{"formula": "InAg2Te3", "sg": "Cc, #9", "xc": "r2SCAN+rVV10", "shear modulus [GPa]": 8, "Young's modulus [GPa]": 23}
{"formula": "RuMn3Y2Ge4", "sg": "P-4m2, #115", "xc": "r2SCAN", "net moment [μB per atom]": 0.31}
{"formula": "Sc8C3N", "sg": "R-3m", "case": "(01-15) surface", "xc": "r2SCAN", "surface energy [J/m²]": 1.42}
{"formula": "Sc3AlC4", "sg": "Immm", "xc": "r2SCAN", "density [g/cm³]": 3.77, "energy above competing phases [meV/atom]": 13, "cohesive energy [eV/atom]": 6.33, "states at Fermi level [per eV per atom]": 0.22}
{"formula": "SiP2O7 (silicon pyrophosphate)", "sg": "P63/m, #176", "xc": "HSE06", "calculated least direct gap [eV]": 8.30}
{"formula": "CaC (calcium monocarbide)", "sg": "C2/m, #12", "xc": "rev-vdW-DF2", "density [g/cm³]": 1.98, "energy above competing phases [meV/atom]": 125, "states at Fermi level [per eV per atom]": 0.53}
{"formula": "InCuGeS4(100)", "sg": "I-4, #82", "xc": "r2SCAN+rVV10", "semilocal electron affinity [eV]": 4.81, "semilocal ionisation energy [eV]": 6.39}
{"formula": "Mn3V2O8", "sg": "Cmce", "case": "(110) surface", "xc": "r2SCAN", "adsorption energy of H2O on a metal or metalloid ion [eV]": -1.17, "adsorption energy of CO on a metal or metalloid ion [eV]": -0.52, "adsorption energy of CO on a metal or metalloid ion less that of H2O [eV]": 0.66}
{"formula": "ScTaO4 (scandium tantalate)", "sg": "Cmmm, #65", "xc": "HSE06", "calculated band gap [eV]": 4.20}
{"formula": "CaZrN2", "sg": "R-3m", "case": "(10-14) surface", "xc": "LDA", "ionization potential [eV]": 3.61}
{"formula": "GaPd4La2Ge3(112)", "sg": "P-4m2, #115", "xc": "r2SCAN", "adsorption energy of H by r2SCAN [eV]": -0.26, "adsorption energy of S by r2SCAN [eV]": -1.60, "adsorption energy of H less that of S by r2SCAN [eV]": 1.33}
{"formula": "GaIn3Bi2S9", "sg": "P21/m, #11", "case": "spin-unpolarized", "xc": "r2SCAN+rVV10", "shear modulus [GPa]": 21, "Young's modulus [GPa]": 52.2}
{"formula": "monteponite (cadmium(II) oxide)", "case": "interstitial P (P(i))", "xc": "the study of a defect (r2SCAN, against HSE06's band edges)", "defect's formation energy in mid-gap, under the growth that favours it [eV]": -1.26, "interstitial's formation energy in mid-gap, from its element [eV]": -4.49}
{"formula": "CuSrSeF", "sg": "P4/nmm, #129", "observed": "CuSrSeF (P4/nmm): optical gap 2.8 eV (at an unstated temperature, by optical transmission, on a film)", "xc": "HSE06", "calculated band gap [eV]": 2.50}
{"formula": "ZrTlRbSe3", "sg": "P21/m, #11", "xc": "r2SCAN+rVV10", "energy of formation [eV per atom]": -1.32}
{"formula": "AgIn2AsTe2", "sg": "I-4m2", "case": "start: HSE06", "xc": "G₀W₀@HSE06", "least direct gap by G0W0 from HSE06 [eV]": 0.67, "excess of the least direct gap over the band gap by G0W0 from HSE06 [eV]": 0.00}
{"formula": "GaBi11F36(10-1)", "sg": "C2, #5", "xc": "r2SCAN", "surface energy [J/m²]": 0.40}
{"formula": "Li2WF6", "sg": "P-31m", "xc": "r2SCAN+U", "energy of formation [eV per atom]": -2.97}
{"formula": "HfTa5Mo6", "sg": "Immm", "case": "dilute Ge solute", "xc": "r2SCAN", "heat of solution of Ge [eV]": -0.75, "heat of solution of Ge at saturation [eV]": 1.40, "change of volume by one atom of Ge [Å³]": 0.1}
{"formula": "GaTa3N(130)", "sg": "Cmcm, #63", "xc": "r2SCAN", "remark": "on (130), with the saddle 0.34 eV below the gas", "barrier to splitting gaseous H2 in r2SCAN [eV]": 0}
{"formula": "BaSrSb3", "sg": "Pnna", "case": "(110) surface", "xc": "r2SCAN+rVV10", "work function [eV]": 3.50}
{"formula": "Ga5Sc3O12", "sg": "Ia-3d, #230", "xc": "evGW0", "calculated band gap [eV]": 6.71}
{"formula": "Bi4Si5CO18", "sg": "Pm, #6", "xc": "HSE06", "calculated band gap [eV]": 5.04}
{"formula": "T′-La2PdO4", "sg": "I4/mmm", "observed": "volume 14.82 Å³/atom (diffraction)", "xc": "r2SCAN+rVV10", "volume [Å³ per atom]": 14.7}